## GaAlSb2 in C222
PBE+rVV10L results
density of states within about 0.2 eV of the Fermi energy: 0.378 states/eV per atom
⟨v_F⟩: 10.18 10⁵ m/s

## TiIrAl in I4mm
r²SCAN results
density of states within about 0.2 eV of the Fermi energy: 0.741 states/eV per atom
⟨v_F⟩: 2.596 10⁵ m/s
Hill shear modulus: 85.10 GPa
VRH-averaged elastic modulus E: 220.4 GPa
elastic tensor component C11: 326.8 GPa
elastic tensor component C12: 97.36 GPa

## VWN in P4/nmm
GGA-PBE results
density of states within about 0.2 eV of the Fermi energy: 0.446 states/eV per atom

## TaSbS2 in P-6m2
revPBE results
density of states within about 0.2 eV of the Fermi energy: 0.288 states/eV per atom

## RuIr in P4/mmm, on the lattice of NbIr
r²SCAN results
density of states within about 0.2 eV of the Fermi energy: 1.130 states/eV per atom
Hill shear modulus: 150.4 GPa
VRH-averaged elastic modulus E: 347.3 GPa
elastic tensor component C11: 344.9 GPa
elastic tensor component C12: 41.20 GPa
elastic tensor component C13: 94.20 GPa

## TaMo3N4 in P-6m2
r²SCAN results
density of states within about 0.2 eV of the Fermi energy: 0.320 states/eV per atom
Hill shear modulus: 236.5 GPa
VRH-averaged elastic modulus E: 583.2 GPa
elastic tensor component C11: 634.2 GPa
elastic tensor component C12: 197.3 GPa
elastic tensor component C13: 215.9 GPa

## hcp zinc metal, +4.5% biaxial strain in (11-20), no Poisson relaxation
PW91 results
density of states within about 0.2 eV of the Fermi energy: 0.234 states/eV per atom
⟨v_F⟩: 13.10 10⁵ m/s
direction-averaged Drude plasma frequency: 9.027 eV
orientationally averaged ρλ figure of merit: 9.000 10⁻¹⁶ Ω m²
measured: unstrained Zn (P63/mmc): plasma energy = 10 eV

## fluorite-type lanthanum dihydride
r²SCAN results
density of states within about 0.2 eV of the Fermi energy: 0.304 states/eV per atom
⟨v_F⟩: 5.336 10⁵ m/s
direction-averaged Drude plasma frequency: 3.979 eV
orientationally averaged ρλ figure of merit: 17.28 10⁻¹⁶ Ω m²
measured: LaH2 (Fm-3m): plasma energy = 3.88 eV (film, ellipsometry)

## CaZn2Sb2 in P-3m1, -1.5% biaxial strain in (0001), no Poisson relaxation
GGA-PBEsol results
density of states within about 0.2 eV of the Fermi energy: 0.037 states/eV per atom
E_strained − E_unstrained: 4.566 meV per atom
average in-plane stress (σ_xx + σ_yy)/2 (tensile > 0): -2.056 GPa

## TiAlRu2 in P4/mmm
TPSS results
density of states within about 0.2 eV of the Fermi energy: 0.610 states/eV per atom
⟨v_F⟩: 3.892 10⁵ m/s

## AlB2-type niobium diboride, +2% axial strain along [11-20] at fixed cross-section
GGA-PBEsol results
density of states within about 0.2 eV of the Fermi energy: 0.340 states/eV per atom
⟨v_F⟩: 8.058 10⁵ m/s
direction-averaged Drude plasma frequency: 8.251 eV
orientationally averaged ρλ figure of merit: 6.347 10⁻¹⁶ Ω m²
E_strained − E_unstrained: 6.798 meV per atom
axial stress under uniaxial loading (tensile positive): 11.63 GPa

## L12 Pt3Sn in Pm-3m
GGA-PBEsol results
density of states within about 0.2 eV of the Fermi energy: 0.296 states/eV per atom
⟨v_F⟩: 3.161 10⁵ m/s
direction-averaged Drude plasma frequency: 2.358 eV
orientationally averaged ρλ figure of merit: 30.51 10⁻¹⁶ Ω m²

## Ti2Ag in I4/mmm, under biaxial strain of +1.5% in the (001) plane
GGA-PBE results
density of states within about 0.2 eV of the Fermi energy: 0.581 states/eV per atom
⟨v_F⟩: 3.630 10⁵ m/s
E_strained − E_unstrained: 1.033 meV per atom
average in-plane stress (σ_xx + σ_yy)/2 (tensile > 0): 1.038 GPa

## AISe in R-3m
r2SCAN+D4 results
density of states within about 0.2 eV of the Fermi energy: 0.157 states/eV per atom
⟨v_F⟩: 3.784 10⁵ m/s

## dicobalt phosphide in Fm-3m
r²SCAN results
remark: doubtful
density of states within about 0.2 eV of the Fermi energy: 0.451 states/eV per atom

## HfIr3 in Pm-3m
optB88-vdW results
density of states within about 0.2 eV of the Fermi energy: 0.742 states/eV per atom
⟨v_F⟩: 4.869 10⁵ m/s